KLaO2 (P63/mmc) (at 10 GPa) was studied in r2SCAN meta-GGA, where its theoretical minimum direct band gap equals 4.129 eV.
Within HSE06 hybrid DFT, tetragonal Ca6SnSiO2 (P4/mmm) (+2.4% biaxial (110) strain at constant perpendicular cell length) is found to have a theoretical minimum direct band gap of 0.361 eV.
La3CuSnSe7 (P63) was studied in CAM-B3LYP, where its theoretical minimum direct band gap equals 5.174 eV.
Within HSE06+D3(BJ), C6H5NSe3 (P21/m) (at 1 GPa) is found to have a theoretical minimum direct band gap of 1.303 eV and a hole effective mass (harmonic mean over directions) of 1.848 m0.
monoclinic C6H4S4 (P21/c) (pressurized to 3 GPa) was studied in r2SCAN+rVV10, where its theoretical minimum direct band gap equals 1.097 eV.
WCl3Br (C2/m) was studied in HSE06+D3, where its theoretical minimum direct band gap equals 1.385 eV.
Within r2SCANh, PbCd3Se3Te (Pmm2) is found to have a theoretical minimum direct band gap of 2.460 eV.
Within r2SCAN meta-GGA, cubic CdSc2O4 (Fd-3m) (pressurized to 4 GPa) is found to have a theoretical minimum direct band gap of 3.496 eV.
Within HSE06 hybrid DFT, rhombohedral Sr3B2O6 (R-3c) is found to have a theoretical minimum direct band gap of 6.303 eV.
C16H22Br6F2As2Sn (P-1) was studied in HSE06+D3(BJ), where its theoretical minimum direct band gap equals 3.058 eV, its hole effective mass (harmonic mean over directions) equals 4.018 m0, its VRH shear modulus G equals 3.45 GPa, its Young's modulus E in the Hill approximation equals 9.19 GPa and its isotropic Poisson ratio (VRH) equals 0.331.
Within GW (G0W0@HSE06), monoclinic RhTeCl (C2/m) is found to have a theoretical minimum direct band gap of 1.853 eV. In the lab, RhTeCl (C2/m) shows a band gap of 0.7 eV (295 K, transmission EELS excitation onset).
monoclinic C3HClTe3 (P21/c) was studied in optB88-vdW, where its theoretical minimum direct band gap equals 1.078 eV.
Mg8SeTe7 (Pmm2) was studied in DFT-LDA, where its theoretical minimum direct band gap equals 2.020 eV.
orthorhombic MgV2S4 (Pnnm) (fixed MgNb2S4 cell) was studied in HSE06 hybrid DFT, where its theoretical minimum direct band gap equals 0.720 eV.
Within GW (G0W0@r2SCAN), monoclinic Cd3Mg3TeS3Se2 (Cm) is found to have a theoretical minimum direct band gap of 2.636 eV.
Within vdW-DF3-opt2, tetragonal Na2AgBiS4 (I-4) is found to have a theoretical minimum direct band gap of 0.576 eV.